First-principles data

r2SCAN run on Sr4GeN4 (P2_1/c), absolute temperature 300 K finished: wavenumber below which vibrational modes carry 50% of the heat current = 40 cm⁻¹, wavenumber below which vibrational modes carry 90% of the heat current = 138 cm⁻¹
r2SCAN+rVV10 run on Ca6TeSe5 (C2/m), absolute temperature 600 K finished: median phonon mean free path for heat conduction = 24 nm, median group velocity of heat-carrying phonons = 2.5 km s⁻¹, thermal-conductivity-weighted median phonon lifetime = 8.9 ps
r2SCAN run on SrZnAs2O7 (P2_1/c) finished: Fröhlich coupling constant α for electrons = 2.36, e⁻ polaron binding energy = 123 meV, effective mass of the electron polaron = 0.70 m_e, average energy of the polar longitudinal-optic modes = 50 meV
HSE06 run on MnTaO5 (Pnma) finished: ε∞ = 4.70, index of refraction (n) = 2.17, birefringence δ = 0.041, sub-bandgap reflectance = 0.136, αel = 14.7 Å³ per formula unit
r2SCAN+U and HSE06 run on ZnV3O8 (Iba2) finished: static dielectric constant ε0 = 12.4
r2SCAN+U and HSE06 run on LuMn2O5 (Pbam) finished: ωLO,max = 741 cm⁻¹
r2SCAN+U run on quadruple perovskite DyCu3Fe4O12 (Im-3) finished: atomic volume = 10.0 A^3/atom; vs expt.: volume = 9.78 Å³/atom (300 K, diffraction)
HSE06+SOC run on BiS2 (bismuth disulfide) (C2/m), CB electrons finished: 900 K Seebeck coefficient when doped to 1e+18 carriers per cubic centimeter = -632 uV/K, 900 K Seebeck coefficient when doped to 1e+19 carriers per cubic centimeter = -444 uV/K, 900 K Seebeck coefficient when doped to 1e+20 carriers per cubic centimeter = -259 uV/K, 900 K Seebeck coefficient when doped to 1e+21 carriers per cubic centimeter = -106 uV/K
r2SCAN run on CaO2 (calcium dioxide) (Pna2_1) (remark: The zero-point shift is larger than 1.5 eV, far beyond any that we have tested, so it's doubtful) finished: Fröhlich α for holes = 8.3, Fröhlich coupling constant αe = 5.1
r2SCAN+rVV10 run on Cu2BeGeTe4 (I-4), absolute temperature 300 K finished: median phonon mean free path for heat conduction = 170 nm, median group velocity of heat-carrying phonons = 2.0 km s⁻¹, thermal-conductivity-weighted median phonon lifetime = 70 ps
r2SCAN run on CaTiN2 (P4/nmm) finished: ωLO,max = 877 cm⁻¹
r2SCAN run on CaAg2 (Imma) finished: resistivity temperature coefficient α at 300 K = 0.35 % per K, volume resistivity at 77 K = 1.6 uOhm cm, ρ_wire (8 nm, 300 K, best of three axes) = 17 uOhm cm, electronic mean free path λ at T = 300 K weighted by contribution to the current = 20 nm, Drude relaxation time at 300 K = 23 fs, electronic thermal conductivity LσT at 300 K (Wiedemann–Franz) = 95 W/mK